We ran PBE on MnFePtCo$_9$ (P3m1) (-1% equibiaxial strain in (0001)) and found that its theoretical band gap is 0.00 eV. When SnSiTe$_2$F$_2$ (Pmn2$_1$) is calculated with GLLB-SC, the m$_h$* (harmonic average over directions) is 0.812 m_0. When Ba2ZnGe2O7 (P-421m) is calculated with AM05, the theoretical E$_g$ (direct) is 3.498 eV. We ran PET-MAD-S 1.6 (machine-learned potential) on K$_2$Au$_4$CdS$_4$ (Ibam) and found that its formation energy per atom is -0.71 eV/atom. When B1 hafnium mononitride (pressurized to 2 GPa) is calculated with CHGNet 0.3.0 (machine-learned potential), the cell volume per atom is 11.5 Å3/atom. In experiments on HfN (Fm-3m) at ambient pressure, the volume is 11.53 Å³/atom (diffraction). We ran PBE on PtIn2 (Fm-3m) (+2% biaxial strain in the (001) plane) and found that its cell volume per atom is 22.9 Å3/atom. Measurements on unstrained PtIn2 (Fm-3m) find a volume of 21.48 Å³/atom (diffraction). We ran PBE on Zn$_2$InAl$_3$O$_8$ (Cm) (-1.5% equibiaxial strain in (010)) (remark: doubtful) and found that its m$_h$* (harmonic average over directions) is 1.983 m_0. We ran PBE on Nb$_5$Cu$_4$Si$_4$ (I4/m) (+1% equibiaxial strain in (001)) and found that its DOS within ~0.4 eV of E$_F$ is 0.360 states/eV per atom, its E$_{strain}$ is 2.563 meV/atom and its average in-plane stress (tensile positive) is 2.904 GPa. We ran SevenNet-0+D3(BJ) (machine-learned potential) on LuAP (LuAlO$_3$) (R3c) (keeping the InAlO$_3$ lattice) and found that its softest optical mode frequency at q = 0 (negative if unstable) is 118.3 1/cm. When Pt$_3$Cu$_3$Al$_2$ (R$\bar{3}$m) (keeping the Ag$_3$Cu$_3$Al$_2$ lattice) is calculated with PBE, the average nearest-neighbour interatomic distance is 2.554 Å and the mean first-shell distance at the Pt site is 2.878 Å. When Pb$_3$SnTi$_2$O$_9$ (P4mm) (-1% equibiaxial strain in (001)) is calculated with PBEsol, the cell volume per atom is 13.0 Å3/atom. When B2 MgAg (Pm-3m) is calculated with EAM (force field), the cell volume per atom is 19.7 Å3/atom. In experiments on it, the volume is 18.16 Å³/atom (diffraction). We ran PBEsol on Ti$_2$SiGe (P2/m) (+3% equibiaxial strain in (001)) and found that its DOS within ~0.2 eV of E$_F$ is 0.589 states/eV per atom, its E$_{strain}$ is 20.76 meV/atom and its average in-plane stress (tensile positive) is 7.111 GPa. We ran PBE on NbWO4 (Cmmm) (at 6 GPa) and found that its DOS within ~0.2 eV of E$_F$ is 0.479 states/eV per atom. We ran PBE on Ge$_2$Sb$_2$STe$_4$ (Cm) and found that its cell volume per atom is 30.9 Å3/atom. When AuCuPb4Sn4 intermetallic (C2) ((001) in-plane biaxial strain of +2%) is calculated with PBE, the cell volume per atom is 28.0 Å3/atom. When FeReO$_3$F$_2$ (Cmcm) is calculated with PBE+U, the a is 3.748 Å, the unit-cell edge length b is 10.23 Å and the c is 9.846 Å. We ran PBEsol on PdPt$_2$Co$_3$O$_6$ (C2/m) (remark: doubtful) and found that its DOS within ~0.4 eV of E$_F$ is 0.290 states/eV per atom. When Ge2SiC (P-6m2) (at 2 GPa) is calculated with rVV10, the relative volume change is -8.855 %. When double perovskite Ca$_2$TiSiO$_6$ is calculated with r2SCAN+D3(BJ), the theoretical E$_g$ (direct) is 2.911 eV. We ran r²SCAN on Ti3NbN4 (P4/mmm) (+2.4% uniaxial strain along [110]) and found that its DOS within ~0.2 eV of E$_F$ is 0.433 states/eV per atom and its uniaxial stress (tension positive) is 12.19 GPa. When CrFePt2Ni4 (Pmmm) is calculated with LDA, the net magnetization is 0.75 μB/atom. We ran vdW-DF-cx on magnetite (Fe3O4) (Fd-3m) (remark: not the ground state) and found that its net magnetization is 1.85 μB/atom. In experiments on Fe3O4 (Fd-3m), the saturation moment per atom is 0.586 μB (magnetite, 0 K). We ran vdW-DF-cx on Sn$_3$SiO$_8$ (R$\bar{3}$) and found that its m$_h$* (harmonic average over directions) is 2.146 m_0.